First-principles data

RPBE run on B2 zirconium cobalt (Pm-3m) finished: volume = 16.8 Å³/atom; vs experiment: volume = 16.09 Å³/atom (diffraction)
r2SCAN+rVV10 run on nickel orthoborate (Ni3(BO3)2) (Pnnm) finished: volume = 8.9 Å³/atom; vs experiment: volume = 9.07 Å³/atom (diffraction)
PET-OMATPES (a learned potential that was trained on r2SCAN), at its own relaxed structure and not DFT's run on B11 ZrAg (P4/nmm) finished: volume = 20.0 Å³/atom; vs experiment: volume = 19.85 Å³/atom (diffraction)
r²SCAN run on TmPO4 (I41/amd) finished: volume = 11.5 Å³/atom; vs experiment: volume = 11.62 Å³/atom (diffraction)
MACE-MPA-0 (a learned potential that was trained on PBE), at its own relaxed structure and not DFT's run on GdIr2 (Fd-3m) finished: volume = 18.4 Å³/atom; vs experiment: volume = 17.93 Å³/atom (diffraction)
GGA-PBEsol run on In4(P2S6)3 (P2_1/c) finished: volume = 22.7 Å³/atom; vs experiment: volume = 22.39 Å³/atom (diffraction)
PET-OMat (a learned potential that was trained on PBE), at its own relaxed structure and not DFT's run on LaPt (Cmcm) finished: volume = 25.5 Å³/atom
LAK run on L12 Pd3Sn finished: volume = 17.3 Å³/atom; vs experiment: volume = 15.61 Å³/atom (diffraction)